Crystal; Space group; System; Method; Remark; Calculated smallest direct gap [eV]; lab value
β-TaNO; -; -; DFT (PBEsol); -; 2.152; smallest direct gap 2.67 eV (powder, optical)
hexagonal LaCl3; -; at 4 GPa; PBE0@PBE; -; 7.570; LaCl3 (P63/m) at ambient pressure: band gap 7.0 eV
Li2TeO3; C2/c, #15; -3.6% biaxial strain in the (001) plane, other dimensions held; HSE06@PBE; -; 4.519; -
Tl3AsSe2S; Cm, #8; -; GW (G₀W₀@PBE); -; 1.469; -
Zr2SrBaO6; P4/mmm, #123; at 6 GPa; r2SCAN meta-GGA; -; 4.089; -
GeSi5N8; Pm, #6; +3% biaxial strain in the (001) plane, other dimensions held; GFN1-xTB (tight binding); -; 3.434; -
SiSnO4; Cmmm, #65; -; DFT (PBEsol); -; 2.144; -
GeS; -; free-standing 2D crystal, +1% biaxial strain in its plane; PBEsol+D3(BJ); doubtful: it relaxed to a cell whose proportions differ from the given one's by over 8%; 1.652; -
W2CaSrO8; I-4, #82; at 15 GPa; r2SCAN meta-GGA; -; 4.699; -
AlLaO3; Imma, #74; +3.6% biaxial strain in the (001) plane; DFT (PBEsol); -; 3.765; unstrained AlLaO3 (perovskite, R-3c): band gap 5.6 eV
AgKBrI; R3m, #160; at 1.5 GPa; GLLB-SC; -; 4.146; -
α-BeBr2; -; -3% uniaxial strain along [001]; PBE+D3(BJ); -; 5.530; -
Zn4SSe2Te; I-4, #82; +0.75% uniaxial strain along [100]; GLLB-SC; -; 2.056; -
Ga2YLaO6; P4/mmm, #123; on the lattice of LaYAl2O6; PW91; doubtful: the pseudopotential, basis or grid may have caused an error; 3.356; -
zero-dimensional perovskite PbCs4Br6; R-3c, #167; -; HSE06@PBE; -; 4.802; optical gap 3.9 eV (Pb2+ A-band transition energy)
cubic double perovskite TaBiBa2O6; -; -; PW91; -; 2.707; TaBiBa2O6 (R-3): band gap 3.2 eV (film, 40 nm, optical absorption)